Calculated properties

Zn₇SnS₄Se₄ (space group Cmmm) was studied in MACE-MPA-0 (machine-learned potential) (remark: without LO-TO splitting), where its highest zone-center phonon frequency equals 218 cm-1.
C (space group Fd-3m) (+2.4% biaxial strain in the (001) plane) was studied in vdW-DF-cx (remark: without LO-TO splitting), where its highest zone-center phonon frequency equals 1259 cm-1. Experimentally, unstrained C (diamond, Fd-3m) has a highest zone-centre phonon of 1332 cm⁻¹ (single crystal, T2g, Raman).
Sn₃C₂Ge (space group P3m1) was studied in PET-OMAD-S (machine-learned potential) (remark: without LO-TO splitting), where its highest zone-center phonon frequency equals 565 cm-1.
Within PET-MAD-S 1.6 (machine-learned potential), Pb₂SSe (space group R-3m) (biaxially strained by +4.5% in the (0001) plane) (remark: without LO-TO splitting) is found to have a highest zone-center phonon frequency of 175 cm-1.
ScNbO₄ (space group P-4m2) was studied in DFT (PBE) (remark: without LO-TO splitting), where its highest zone-center phonon frequency equals 635 cm-1.
4H-GeC (space group P6₃mc) (+2% (0001) biaxial strain, out-of-plane dimension fixed) was studied in MACE-MPA-0 (machine-learned potential) (remark: without LO-TO splitting), where its highest zone-center phonon frequency equals 662 cm-1.
AlPO₄ (space group I-4) was studied in DFT (PBE) (remark: without LO-TO splitting), where its highest zone-center phonon frequency equals 1064 cm-1.
MgSiO₃ (space group R32) was studied in DFT (PBEsol) (remark: without LO-TO splitting), where its highest zone-center phonon frequency equals 817 cm-1. As measured, MgSiO3 (R-3) has a highest zone-centre phonon of 802 cm⁻¹ (powder, 293 K, Raman spectroscopy).
Within DFT (PBEsol), Al₂PAs (space group R3m) (constrained to the Ga₂PAs lattice) (remark: without LO-TO splitting) is found to have a highest zone-center phonon frequency of 424 cm-1.
Pt₂Si₃ (space group P6₃/mmc) (biaxially strained by +2.4% in the (0001) plane) was studied in r2SCAN meta-GGA (remark: without LO-TO splitting), where its highest zone-center phonon frequency equals 341 cm-1.
Within DFT-LDA, SbGaAs2 (space group R3m) (remark: without LO-TO splitting) is found to have a highest zone-center phonon frequency of 276 cm-1.
anti-CdI2-type Ag₂F was studied in DFT (PBE) (remark: without LO-TO splitting), where its highest zone-center phonon frequency equals 232 cm-1.